Simulation summary

Task: estimate the DFT-r2SCAN result for the Ca1 Mg2 Pt1(001) surface in Pnma, #62.
Answer: work function 3.2 eV

Task: estimate the r2SCAN+rVV10 result for (N2O)(SO2F2)2 in P1.
Answer: formation energy -1.3 eV/atom

Q: What does DFT-r2SCAN give for Cs2HfO3 in Cmcm?
A: The computed band gap is 4.5 eV.

Task: estimate the DFT-r2SCAN result for Y2AlGeSi in Imm2.
Answer: shear modulus 59 GPa and Young's modulus 145 GPa

Q: What does r2SCAN+U give for the K2 Ni2 O7 Si2(001) surface in C2/m, #12?
A: The surface energy is 0.6 J/m2.

Task: estimate the DFT-r2SCAN result for the Al1 Lu1 Mg1 O4(101) surface in Pnma, #62 (against: GaN).
Answer: semilocal ionisation energy 6.66 eV and semilocal electron affinity 2.24 eV

Task: estimate the r2SCAN+rVV10 result for a neutral vacant Te site in Ba13 Hg2 Te13 in I4/mmm, #139.
Answer: change of the net moment by a vacancy 0.05 μB

Task: estimate the r2SCAN+rVV10 result for MgHgZn2Te4 in I-4.
Answer: magnetic moment 0.0 μB/atom

Task: estimate the G0W0 with the Wannier-Mott model (from r2SCAN) result for Rh1 S6 Sc3 in F222, #22 (remark: estimated for the indirect exciton, with the direct one at 2.03 eV, and with the binding by the Wannier-Mott model).
Answer: computed optical gap by G0W0 and the Bethe-Salpeter equation 1.78 eV

Q: What does DFT-r2SCAN give for GdTiTaO6 in Pnc2?
A: The largest atomic moment is 6.87 μB, the magnetisation is 0.00 T and the lead of parallel spins over the best other order is -1 meV per magnetic atom.

Q: What does DFT-r2SCAN give for the Ge1 Mn1 O4(100) surface in Cmmm, #65 (on: cation)?
A: The adsorption energy of NH3 on a metal or metalloid ion is -1.78 eV.

Q: What does DFT-r2SCAN give for Cu5 S7 Sb1 Si1 in P1, #1?
A: The shear modulus is 30 GPa and the Young's modulus is 80 GPa.

Task: estimate the r2SCAN+rVV10 result for Ca3 Pb1 S4 in Cmmm, #65.
Answer: volume 24 Å³/atom

Q: What does DFT-HSE06 give for Cd1 O6 Sb2 in P2, #3?
A: The computed least direct gap is 2.51 eV and the computed band gap with spin-orbit coupling is 2.43 eV.
Experiment gives Cd1 O6 Sb2 (P-31m) an optical gap of 3.48 eV (at an unstated temperature, from a diffuse-reflectance Tauc plot, on a powder).

Task: estimate the DFT-r2SCAN result for As1 Ga1 O8 Zr2 in I4̄, #82.
Answer: magnetic moment 0.0 μB/atom

Q: What does DFT-r2SCAN give for F1 Hf1 La1 O3 in Pc, #7?
A: The density is 7.41 g/cm³, the energy above competing phases is 72 meV/atom and the cohesive energy is 7.20 eV/atom.